Calculated properties

When InGaP2 (Cmmm) (at 6 GPa) is calculated with DFT (r2SCAN), the length of lattice vector a is 9.300 angstrom, the lattice constant b is 9.820 angstrom, the cell parameter along the c axis is 3.936 angstrom, the volumetric mass density is 4.555 g/cm³, the avg. NN distance r_NN is 2.355 angstrom and the distance from indium to the closest atom in its first coordination shell is 2.450 angstrom.
When ZnCu2Sc3 (P4/mmm) (-0.5% axial strain in the [110] direction) is calculated with DFT (r2SCAN), the length of lattice vector a is 3.244 angstrom, the cell parameter along the c axis is 9.934 angstrom, the volumetric mass density is 5.201 g/cm³, the avg. NN distance r_NN is 2.804 angstrom, the distance from copper to the closest atom in its first coordination shell is 2.783 angstrom and the maximum distance from Cu to its first-shell neighbors is 2.829 angstrom.
In the lab, SnCaO3 (perovskite type, Pnma) shows a density of 5.572 g/cm³ (X-ray cell volume). When post-perovskite SnCaO3 is calculated with DFT (r2SCAN), the length of lattice vector a is 3.124 angstrom, the lattice constant b is 10.35 angstrom, the cell parameter along the c axis is 7.534 angstrom, the volumetric mass density is 5.638 g/cm³, the avg. NN distance r_NN is 2.124 angstrom and the distance from tin to the closest atom in its first coordination shell is 2.050 angstrom.
When Mg6SO3Se2 (P1) (external pressure of 3 GPa) is calculated with DFT (r2SCAN), the length of lattice vector a is 5.420 angstrom, the lattice constant b is 5.507 angstrom, the cell parameter along the c axis is 6.818 angstrom, the volumetric mass density is 3.448 g/cm³, the avg. NN distance r_NN is 2.111 angstrom and the maximum distance from S to its first-shell neighbors is 2.491 angstrom.
When BaRuP (P4/nmm) is calculated with DFT (r2SCAN), the length of lattice vector a is 4.056 angstrom, the cell parameter along the c axis is 10.01 angstrom, the volumetric mass density is 5.433 g/cm³ and the avg. NN distance r_NN is 2.665 angstrom.
When PtNiNb (C2/c) is calculated with DFT (r2SCAN), the length of lattice vector a is 4.717 angstrom, the lattice constant b is 8.185 angstrom, the cell parameter along the c axis is 4.767 angstrom, the volumetric mass density is 13.31 g/cm³, the avg. NN distance r_NN is 2.682 angstrom and the angle between the a and c axes of the conventional cell is 109.9 °.
In experiments on Zn2SiO4 (I-42d) at ambient pressure, a = 7.007, c = 6.464 Å (diffraction structure refinement). In experiments on Zn2SiO4 (willemite, R-3) at ambient pressure, the density is 4 g/cm³. We ran DFT (r2SCAN) on Zn2SiO4 (I-42d) (external pressure of 9 GPa) and found that its length of lattice vector a is 6.861 angstrom, its cell parameter along the c axis is 6.357 angstrom, its volumetric mass density is 4.946 g/cm³, its avg. NN distance r_NN is 1.710 angstrom, its distance from silicon to the closest atom in its first coordination shell is 1.623 angstrom and its maximum distance from Si to its first-shell neighbors is 1.623 angstrom.
In the lab, Cr2FeS4 (C2/m) shows a = 12.84, b = 3.44, c = 5.94 Å (X-ray diffraction, on the paper's own axes) and a density of 4.09 g/cm³ (zolenskyite). When Cr2FeS4 (C2/m) is calculated with DFT (r2SCAN), the length of lattice vector a is 11.66 angstrom, the lattice constant b is 3.168 angstrom, the cell parameter along the c axis is 5.696 angstrom, the volumetric mass density is 5.041 g/cm³, the avg. NN distance r_NN is 2.239 angstrom and the angle between the a and c axes of the conventional cell is 115.6 °.
We ran HSE06+D3 on CdSr2Cl6 (P-31m) (external pressure of 1.5 GPa) and found that its length of lattice vector a is 7.223 angstrom, its cell parameter along the c axis is 5.564 angstrom, its volumetric mass density is 3.305 g/cm³, its avg. NN distance r_NN is 2.704 angstrom and its mean distance between the chlorine site and the 3 closest atoms is 2.795 angstrom.
We ran r2SCAN+D3(BJ) on ZrPt2SSe5 (P3m1) (+0.75% uniaxial strain along [0001]) and found that its length of lattice vector a is 3.704 angstrom, its cell parameter along the c axis is 16.67 angstrom, its volumetric mass density is 7.615 g/cm³, its avg. NN distance r_NN is 2.545 angstrom, its distance from sulfur to the closest atom in its first coordination shell is 2.435 angstrom and its maximum distance from S to its first-shell neighbors is 2.435 angstrom.
We ran DFT (r2SCAN) on GaTaO4 (I41md) and found that its length of lattice vector a is 6.559 angstrom, its cell parameter along the c axis is 6.051 angstrom, its volumetric mass density is 8.028 g/cm³ and its avg. NN distance r_NN is 1.951 angstrom.
We ran DFT-PBEsol on InNdOSe2 (P4/nmm) (external pressure of 4.5 GPa) and found that its length of lattice vector a is 3.929 angstrom, its cell parameter along the c axis is 12.81 angstrom, its volumetric mass density is 7.273 g/cm³, its avg. NN distance r_NN is 2.468 angstrom, its distance from oxygen to the closest atom in its first coordination shell is 2.290 angstrom and its maximum distance from O to its first-shell neighbors is 2.290 angstrom.
We ran DFT-PBEsol on ordered Ba0.75Sr0.25 (I4/mmm) and found that its length of lattice vector a is 6.116 angstrom, its cell parameter along the c axis is 12.23 angstrom, its volumetric mass density is 3.628 g/cm³ and its avg. NN distance r_NN is 4.324 angstrom.
When CuAcOTe (P4/nmm) (biaxial ε_∥ = -1%, (001) plane) is calculated with DFT (r2SCAN), the length of lattice vector a is 4.248 angstrom, the cell parameter along the c axis is 9.609 angstrom, the volumetric mass density is 8.317 g/cm³, the avg. NN distance r_NN is 2.564 angstrom, the distance from tellurium to the closest atom in its first coordination shell is 2.652 angstrom and the maximum distance from Te to its first-shell neighbors is 2.652 angstrom.
When Pd4Ni (I4/mmm) (-1% uniaxial strain along [110]) is calculated with DFT-PBEsol, the length of lattice vector a is 2.708 angstrom, the cell parameter along the c axis is 18.79 angstrom, the volumetric mass density is 11.68 g/cm³, the avg. NN distance r_NN is 2.617 angstrom, the distance from nickel to the closest atom in its first coordination shell is 2.556 angstrom and the maximum distance from Ni to its first-shell neighbors is 2.708 angstrom.
We ran DFT (r2SCAN) on B2NP (P-4m2) (biaxial ε_∥ = -3%, (110) plane) and found that its length of lattice vector a is 2.880 angstrom, its cell parameter along the c axis is 7.919 angstrom, its volumetric mass density is 3.371 g/cm³, its avg. NN distance r_NN is 1.724 angstrom, its distance from boron to the closest atom in its first coordination shell is 1.650 angstrom and its maximum distance from B to its first-shell neighbors is 1.860 angstrom.
When WSnCu6Se8 (F-43m) is calculated with DFT (r2SCAN), the length of lattice vector a is 11.29 angstrom, the volumetric mass density is 6.068 g/cm³, the avg. NN distance r_NN is 2.420 angstrom and the average distance between Se and its 4 nearest neighbours is 2.435 angstrom.
When VTaCN (P31m) is calculated with DFT (r2SCAN), the length of lattice vector a is 5.103 angstrom, the cell parameter along the c axis is 5.673 angstrom, the volumetric mass density is 10.04 g/cm³ and the avg. NN distance r_NN is 2.027 angstrom.
When Sc2PBi (P63/mmc) (external pressure of 1.5 GPa) is calculated with DFT (r2SCAN), the length of lattice vector a is 3.894 angstrom, the cell parameter along the c axis is 13.54 angstrom, the volumetric mass density is 6.164 g/cm³, the avg. NN distance r_NN is 2.741 angstrom, the distance from bismuth to the closest atom in its first coordination shell is 2.985 angstrom and the maximum distance from Bi to its first-shell neighbors is 2.985 angstrom.
We ran DFT (r2SCAN) on TaRuCo (P63/mmc) (-3% uniaxial strain along [0001]) and found that its length of lattice vector a is 4.256 angstrom, its cell parameter along the c axis is 5.125 angstrom, its volumetric mass density is 14.08 g/cm³, its avg. NN distance r_NN is 2.492 angstrom, its distance from cobalt to the closest atom in its first coordination shell is 2.457 angstrom and its maximum distance from Co to its first-shell neighbors is 2.771 angstrom.
Measurements on InSb (cubic, F-43m) find a density of 5.78 g/cm³. When InSb (Cmcm) is calculated with DFT (r2SCAN), the length of lattice vector a is 6.076 angstrom, the lattice constant b is 6.160 angstrom, the cell parameter along the c axis is 18.42 angstrom, the volumetric mass density is 6.838 g/cm³, the avg. NN distance r_NN is 2.965 angstrom and the maximum distance from Sb to its first-shell neighbors is 4.057 angstrom.
We ran DFT (r2SCAN) on In5Ge (P2/m) (remark: doubtful: the cells may differ in a second way, such as a distortion that only some of them made, so their differences needn't come from the stated change) and found that its length of lattice vector a is 5.403 angstrom, its lattice constant b is 3.392 angstrom, its cell parameter along the c axis is 8.634 angstrom and its average distance between Ge and its 8 nearest neighbours is 3.071 angstrom.
When SrO (Fm-3m) is measured, a = 5.14 Å and the density is 4.99 g/cm³ (cubic, single crystal, 300 K). We ran DFT-PBEsol on rock salt SrO (Fm-3m) and found that its length of lattice vector a is 5.134 angstrom, its volumetric mass density is 5.086 g/cm³, its avg. NN distance r_NN is 2.567 angstrom, its distance from strontium to the closest atom in its first coordination shell is 2.567 angstrom and its maximum distance from Sr to its first-shell neighbors is 2.567 angstrom.
When ordered Mg0.375Zn0.625O (P3m1) is calculated with DFT (r2SCAN), the length of lattice vector a is 3.254 angstrom, the cell parameter along the c axis is 20.61 angstrom, the volumetric mass density is 4.638 g/cm³ and the avg. NN distance r_NN is 1.970 angstrom.
We ran hybrid DFT (HSE06) on ordered Cd0.25Zn0.75Se (P-4m2) (biaxial ε_∥ = +1.5%, (110) plane) and found that its length of lattice vector a is 4.089 angstrom, its cell parameter along the c axis is 11.87 angstrom, its volumetric mass density is 5.227 g/cm³, its avg. NN distance r_NN is 2.507 angstrom, its distance from selenium to the closest atom in its first coordination shell is 2.485 angstrom and its maximum distance from Se to its first-shell neighbors is 2.646 angstrom.
When Sn2ZrS5Se (P3m1) (biaxial ε_∥ = -0.8%, (0001) plane) is calculated with r2SCAN+D3(BJ), the length of lattice vector a is 3.661 angstrom, the cell parameter along the c axis is 17.97 angstrom, the volumetric mass density is 4.522 g/cm³, the avg. NN distance r_NN is 2.578 angstrom, the distance from selenium to the closest atom in its first coordination shell is 2.663 angstrom and the maximum distance from Se to its first-shell neighbors is 2.663 angstrom.
When ZnPdRhCd (F-43m) is calculated with DFT (r2SCAN), the length of lattice vector a is 6.229 angstrom, the volumetric mass density is 10.64 g/cm³ and the avg. NN distance r_NN is 2.697 angstrom.
We ran DFT (r2SCAN) on Ga2InPdLa (F222) and found that its length of lattice vector a is 6.142 angstrom, its lattice constant b is 6.153 angstrom, its cell parameter along the c axis is 11.14 angstrom, its volumetric mass density is 7.883 g/cm³, its avg. NN distance r_NN is 2.721 angstrom and its average distance between Pd and its 4 nearest neighbours is 2.666 angstrom.
In experiments on SiF4 (I-43m) at ambient pressure, a = 5.41 Å (128 K) and the density is 2.18 g/cm³. When SiF4 (I-43m) (external pressure of 2 GPa) is calculated with HSE06+D3, the length of lattice vector a is 5.156 angstrom, the volumetric mass density is 2.522 g/cm³, the avg. NN distance r_NN is 1.562 angstrom, the distance from silicon to the closest atom in its first coordination shell is 1.562 angstrom and the maximum distance from Si to its first-shell neighbors is 1.562 angstrom.
When Ba4SiGeO8 (Pmn21) (at 16 GPa) is calculated with hybrid DFT (HSE06), the length of lattice vector a is 5.537 angstrom, the lattice constant b is 7.304 angstrom, the cell parameter along the c axis is 9.780 angstrom, the volumetric mass density is 6.532 g/cm³, the avg. NN distance r_NN is 1.920 angstrom and the distance from germanium to the closest atom in its first coordination shell is 1.718 angstrom.
When ZnAg2SiSSe3 (Cm) (biaxial ε_∥ = -2.4%, (100) plane) is calculated with hybrid DFT (HSE06), the length of lattice vector a is 7.791 angstrom, the lattice constant b is 7.672 angstrom, the cell parameter along the c axis is 7.108 angstrom, the volumetric mass density is 5.240 g/cm³, the avg. NN distance r_NN is 2.319 angstrom and the distance from selenium to the closest atom in its first coordination shell is 2.273 angstrom.
When unstrained InPt3 (Cu3Au type, Pm-3m) is measured, a = 3.99 Å. When unstrained InPt3 (yixunite, Pm-3m) is measured, the density is 18.33 g/cm³. We ran DFT (r2SCAN) on L12 InPt3 (+2.25% axial strain in the [111] direction) and found that its length of lattice vector a is 4.027 angstrom, its volumetric mass density is 17.81 g/cm³, its avg. NN distance r_NN is 2.820 angstrom, its distance from indium to the closest atom in its first coordination shell is 2.820 angstrom, its maximum distance from In to its first-shell neighbors is 2.875 angstrom and its mean transverse normal strain is -0.667 %.